At the r2SCAN level, NOTa (C2/m, No. 12) (-4.5% axial strain along [001] at fixed cross-section) shows a calculated smallest direct gap of 2.816 eV. When unstrained NOTa (C2/m) is measured, the smallest direct gap is 2.59 eV (powder, optical).